DFT results

formula	symmetry	system	theory	remark	result	measured
Rb2Au6P2IBr	P3m1, #156	2 + 2 superlattice	AM05	-	volume 30 Å^3/atom	-
BaAl2Ga2	Cmm2	2 + 2 superlattice	PBEsol	doubtful: differences from other cells or methods may come from unequal k-meshes, smearings or other settings	DOS near EF (about ±0.4 eV) 0.274 states/eV per atom	-
Cu2ScAlO4	P-6m2, #187	2 + 2 superlattice	PBEsol	-	volume 11 Å^3/atom	-
cubic CsCdBr3	-	-	PET-OMAD-S (machine-learned potential)	-	volume 33 Å^3/atom	volume 30.28 Å³/atom (diffraction)
Eu4SeSTe2	P4/mmm, #123	1 + 1 superlattice	PBE	-	magnetic moment per atom 3.5 μB per atom	-
MoSe2	-	two-dimensional (2D) nanosheet, two layers, parallel, Se over a hollow	rev-vdW-DF2	doubtful	electron affinity 4.1 eV	-
WMoP2As2	Cm, #8	-	rSCAN	-	volume 16 Å^3/atom	-
GaAlSiO	P3m1, #156	-	MACE-MPA-0 (machine-learned potential)	-	max. Γ phonon freq. (computed cell) 638.3 cm⁻¹	-